DFT results

B1 sodium bromide, -3.6% biaxial strain in the (001) plane, other dimensions held | HSE06@PBE | computed direct band gap 5.545 eV; vs experiment: unstrained NaBr (NaCl structure, Fm-3m): band gap 7.5 eV
ordered Ba0.5Ca0.5HfO3 (space group P4/mmm, no. 123), on the lattice of SrCaHf2O6 | HSE06@PBE | computed direct band gap 5.577 eV
LuPbAsI2 (space group P-6m2, no. 187) | HSE | computed direct band gap 1.371 eV
ordered LiCl0.5I0.5 (space group R-3m, no. 166), -1.2% biaxial strain in the (10-10) plane | GW (G0W0@PBE) | computed direct band gap 5.212 eV
selenium (space group P3_121, no. 152), at 4.5 GPa | PW91 | computed direct band gap 0.277 eV; vs experiment: Se (β, P21/c) at ambient pressure: band gap 1.74 eV
tin(II) sulfide (space group Pnma, no. 62), -2.4% biaxial strain in the (010) plane, other dimensions held | GW (G0W0@PBE) (remark: doubtful: the k-points may have missed a band edge, or a crossing of bands) | computed direct band gap 1.095 eV; vs experiment: unstrained SnS (orthorhombic layered, Pnma): smallest direct gap 1.33 eV (single crystal, 300 K, spectroscopic ellipsometry)
κ-aluminum oxide | HSE06@PBE | computed direct band gap 6.713 eV; vs experiment: Al2O3 (R-3c): band gap 8.8 eV
chalcopyrite copper aluminum telluride | HSEsol | computed direct band gap 2.173 eV; vs experiment: band gap 2.06 eV